Benchmark for YbPtGe (Pnma)

### Band gap
| source | value | notes |
|---|---|---|
| lab | 0 eV | a metal, no gap |
| DFT-PBEsol | 0.00 eV | calculated |
| r2SCAN+rVV10 | 0.00 eV | calculated |
| DFT (r2SCAN) | 0.00 eV | calculated |
| hybrid DFT (HSE06) | 0.00 eV | calculated |
| r2SCAN+D3(BJ)-ATM | 0.00 eV | calculated |
| HISS | 0.00 eV | calculated |

### Net moment
| source | value | notes |
|---|---|---|
| lab | 0.1833 μB | saturation moment per atom, single crystal, along b, magnetization at 2 K |
| lab | 0.5 μB | saturation moment per atom, single crystal, along a, magnetization at 2 K |
| lab | 0.3667 μB | saturation moment per atom, single crystal, along c, magnetization at 2 K |
| r2SCAN+rVV10 | 0 μB/atom | calculated |
| DFT (r2SCAN) | 0 μB/atom | calculated |